HSE06 hybrid DFT gives Sr2CrNbO6 (Fm-3m) (spins alternating (001) planes) a calculated band gap of 3.30 eV. In experiments on Sr2CrNbO6 (Fm-3m), the band gap is 2.36 eV (diffuse reflectance). TASK gives Cu3NiTi12 (I4/mmm, no. 139) a calculated band gap of 0.00 eV. HSE06 hybrid DFT gives BrF2Na (R-3m, no. 166) (external pressure of 10 GPa) a calculated band gap of 2.52 eV. DFT-LDA predicts that a 2D slab of Br3Pu (remark: doubtful) has a calculated band gap of 0.00 eV.